Ti$_3$Ba$_2$Se$_8$ (space group C2/m); MACE-MPA-0 (machine-learned potential); atomic volume: 29 Å³/atom
VMo (space group Pm-3m); DFT-r2SCAN; atomic volume: 14 Å³/atom
Cd$_2$BeO$_3$ (space group Cmc2$_1$); DFT-PBEsol; atomic volume: 12 Å³/atom
Y5Ru4Ni (space group P4/mmm); MACE-MPA-0 (machine-learned potential); atomic volume: 20 Å³/atom
InGa2As3 (space group C2); DFT-r2SCAN; atomic volume: 25 Å³/atom
Zr$_2$Sc$_2$O$_7$ (space group C2/m); DFT-PBEsol; atomic volume: 14 Å³/atom
SnPb$_2$S$_2$Te (space group P$\bar{3}$m1); DFT-PBEsol; atomic volume: 27 Å³/atom
Ag$_2$GeTe$_3$ (space group Cmc2$_1$); PET-OMat-S (machine-learned potential); atomic volume: 32 Å³/atom
PtCs$_4$O$_4$ (space group I4/m); DFT-PBEsol; atomic volume: 24 Å³/atom
PdPtS$_4$ (space group C2/m); r²SCAN+rVV10; atomic volume: 18 Å³/atom
NbMg$_4$SbAs$_6$ (space group Cm); DFT-r2SCAN; atomic volume: 27 Å³/atom
K4Pd2TeSe3 (space group Cm); DFT-r2SCAN; atomic volume: 29 Å³/atom
Au$_3$Zn$_3$Rh$_4$Y$_6$ (space group Amm2); DFT-PBEsol; atomic volume: 20 Å³/atom
Al2B2N3As (space group Cm); DFT-r2SCAN; atomic volume: 12 Å³/atom
GaAl$_3$Mg$_{10}$Ca$_2$ (space group C2); DFT-PBEsol; atomic volume: 23 Å³/atom
NbTaY$_2$N$_4$O$_2$ (space group Pm); LAK; atomic volume: 13 Å³/atom
Nb8Pd (space group I4/mmm); DFT-PBEsol; atomic volume: 17 Å³/atom
MnCu2Ga (space group Fm-3m); DFT-PBEsol; atomic volume: 12 Å³/atom
NiTa (space group P4/nmm); r²SCAN+rVV10; atomic volume: 14 Å³/atom
YbBr2 (space group Pnnm); DFT-r2SCAN; atomic volume: 32 Å³/atom; vs expt.: volume = 33.46 Å³/atom (diffraction)
Bi$_2$GaTi$_3$Zr$_3$ (space group P$\bar{6}$2m); MACE-MPA-0 (machine-learned potential); atomic volume: 21 Å³/atom
Ti$_5$S$_4$ (space group I4/m); DFT-PBEsol; atomic volume: 16 Å³/atom
ordered CdTe$_{0.75}$Se$_{0.25}$ (space group P$\bar{4}$3m); DFT-PBEsol; atomic volume: 32 Å³/atom
Cr3C2 (space group Cmcm); PET-OMat-S (machine-learned potential); atomic volume: 9 Å³/atom; vs expt.: Cr3C2 (Pnma): volume = 8.98 Å³/atom (diffraction)
NbTi$_2$ScC$_4$ (space group Imma); DFT-r2SCAN; atomic volume: 11 Å³/atom
SnPb$_4$Se$_3$S$_2$ (space group Cm); PET-OMAD-S (machine-learned potential); atomic volume: 27 Å³/atom
CaCu2Al (space group R-3m); PET-OMat-S (machine-learned potential); atomic volume: 19 Å³/atom
monoclinic NbRb3SSeTe2 (space group Cm); PET-OMat-S (machine-learned potential); atomic volume: 41 Å³/atom
RuNb$_2$Te$_4$ (space group C2/m); SevenNet-l3i5 (machine-learned potential); atomic volume: 23 Å³/atom
Bi2Sb4SeTe8 (space group Cm); r²SCAN+D3(BJ); atomic volume: 33 Å³/atom
GaNi$_2$Zr$_2$Sb (space group I$\bar{4}$2d); DFT-r2SCAN; atomic volume: 18 Å³/atom
Ru$_3$Ta (space group P6$_3$/mmc); DFT-r2SCAN; atomic volume: 15 Å³/atom